Calculated properties

crystal & space group & case & functional & remark & V/N [Å³ per atom] & measured \\
\hline
Lu₂C₂N₄O & C2/c & biaxial ε∥ = -0.5%, (001) plane & r²SCAN & - & 11 & - \\
Ti₃GeO & Cmcm & - & SevenNet-l3i5 (machine-learned potential) & - & 13 & - \\
Te & P3₁21 & - & GGA-PBEsol & doubtful: it relaxed to a cell whose proportions differ from the given one's by over 8% & 32 & volume 33.99 Å³/atom (diffraction) \\
AsS & C2/c & under 4.5 GPa pressure & rev-vdW-DF2 & - & 21 & AsS (P21/c) at ambient pressure: volume 24.96 Å³/atom (293 K, diffraction) \\
MgZn₂Cl₆ & C2/m & - & r2SCAN+rVV10 & - & 21 & - \\
BaAgGa6 & P4/mmm & - & GGA-PBEsol & - & 21 & - \\
YRu & Pm-3m & -1.5% strain applied along the [111] axis & AM05 & - & 19 & - \\
Ta₃TiC₂Ge₂ & P3m1 & - & HSE06 & - & 14 & - \\
Sc4Pt2PdNi & R-3m & - & GGA-PBEsol & - & 17 & - \\
LiSe₂ & Pa-3 & - & PET-MAD-S 1.6 (machine-learned potential) & - & 22 & - \\
SnSTe & P3m1 & - & r2SCAN+rVV10 & - & 28 & - \\
Al5Ga3N8 & C222 & - & PET-OMat-S (machine-learned potential) & - & 9 & - \\
V₂MoGe₂ & P4/mbm & - & GGA-PBEsol & - & 14 & - \\
Cs2NiH5 & P4/mmm & - & r2SCAN+rVV10 & - & 19 & - \\
Ga₃PAsSb & P3m1 & - & GGA-PBEsol & - & 24 & - \\
NpCo₂Ge₂ & I4/mmm & - & SevenNet-l3i5 (machine-learned potential) & - & 16 & - \\
Nb2AlN & P63/mmc & +1.2% biaxial strain in the (10-10) plane & MACE-MPA-0 (machine-learned potential) & - & 14 & - \\
NaLiZnS2 & P3m1 & -0.75% biaxial strain in the (0001) plane & r²SCAN & - & 18 & - \\
ZnAl₂ZrN₄ & Pm & - & r²SCAN & - & 12 & - \\
Mg6Se5S & P-62m & - & r²SCAN & - & 20 & - \\
MgHgZnSe₃ & Imm2 & - & r²SCAN & - & 26 & - \\
Ge8SiC7 & P3m1 & -0.8% biaxial strain in the (0001) plane & rev-vdW-DF2 & - & 14 & - \\
Ti₂MoGe₆ & C222 & biaxial ε∥ = +0.5%, (001) plane & HSE06 & - & 15 & - \\
Hf5Ag3 & P4/mmm & - & PET-OMat-S (machine-learned potential) & - & 20 & - \\
Na₂Li₂MgZnTe₄ & Cm & - & GGA-PBEsol & - & 27 & - \\
C5H4N2O3S2 & P-1 & at 1 GPa & HSE06+D3 & - & 11 & C5H4N2O3S2 (P-1) at ambient pressure: volume 11.38 Å³/atom (293 K, diffraction) \\
Ti₃Cu₄ & I4/mmm & -0.75% strain applied along the [110] axis & GGA-PBEsol & - & 13 & unstrained Ti3Cu4 (I4/mmm): volume 13.86 Å³/atom (diffraction) \\
NbAuGa & P-6m2 & - & GGA-PBEsol & - & 16 & - \\
NaAu3HfTe4 & P-43m & - & PET-MAD-S 1.6+D3(BJ) (machine-learned potential) & - & 30 & - \\
CrCo & Pnma & at 5 GPa & r²SCAN & - & 10 & - \\
Ge2BiO3 & C2/m & - & rev-vdW-DF2 & - & 17 & - \\
hcp Cu & P6₃/mmc & biaxial ε∥ = +3%, (0001) plane & HSE06 & - & 12 & unstrained Cu (Fm-3m): volume 11.50 Å³/atom (diffraction) \\